First-principles data

At the GGA-PBE level, SiO2 (C2) (-0.75% biaxial strain in the (001) plane) shows a volume of 17 A^3/atom. In experiments on unstrained SiO2 (P3221), the volume is 12.55 Å³/atom (diffraction).

According to PET-MAD-S 1.6+D3(BJ) (machine-learned potential), CuYTe2 (P3m1) has a volume of 28 A^3/atom.